At the HSE06 level, α-vanadium(V) oxide in Pmmn, orthorhombic shows a computed direct band gap of 3.68 eV. In the lab, V2O5 (Pmmn) shows a smallest direct gap of 2.3 eV (powder, diffuse reflectance).
At the r²SCAN level, the (116) surface of SmBe2Si2 in I4/mmm shows a vacuum work function of 3.91 eV.
At the r²SCAN level, a (02-21) slab of Y₂RuIr₃ in R-3m, rhombohedral shows a vacuum work function of 3.84 eV.
At the r²SCAN+U level, LiCrVO₄ in Imma, orthorhombic (element: O) shows an O vacancy formation energy E_vac at the surface of 4.14 eV.
At the r²SCAN+U+rVV10 level, Sr₅CuO₃(O₂)₃ in P2/m, monoclinic shows a density of 5.04 g cm⁻³ and an energy above the convex hull of competing phases of 40 meV atom⁻¹.
At the r²SCAN level, NaPtRhO₄ in Pnma, orthorhombic shows a computed energy gap of 0.70 eV.
At the a learned potential level, CsCl-type HfCo shows a lowest two-atom swap energy from a machine-learned potential (MLIP-relaxed cells, no DFT relaxation) of 3.17 eV and a MLIP energy of the most stable alternative ordering relative to the crystal (smallest cells, or any cell if clearly below the crystal, relaxed with the MLIP but not DFT) of 209 meV atom⁻¹.
According to optB86b-vdW, hafnium ditelluride in Fd-3m, cubic has a formation energy per atom of -0.79 eV atom⁻¹.
At the PBEsol, harmonic level, rock-salt promethium nitride shows a minimum PBEsol ω_opt at Γ (< 0 if imaginary) of -74 cm⁻¹, a PBEsol wavenumber of the highest mode at q = 0 with no LO-TO correction of -74 cm⁻¹, a min ωph(q) over cell-doubling q (PBEsol, < 0 if imaginary) of 101 cm⁻¹, a most negative imaginary-mode wavenumber calculated with the PBEsol functional (0 if none) of -74 cm⁻¹ and an upper edge of the PBEsol phonon spectrum of 529 cm⁻¹.
At the r²SCAN+U level, La12Ni8O27 in Cm shows a largest atom-resolved magnetic moment of 1.62 Bohr magnetons, a saturation magnetic polarisation Js of 0.00 T and a FM stabilisation energy against the most favourable competing order of -37 meV per magnetic atom.
According to r²SCAN, Sc2AsP in I41/amd has a formation energy per atom of -1.64 eV atom⁻¹.
According to PBEsol, WOsIr₂ in P2/m, monoclinic has a volume of 14.3 A^3/atom.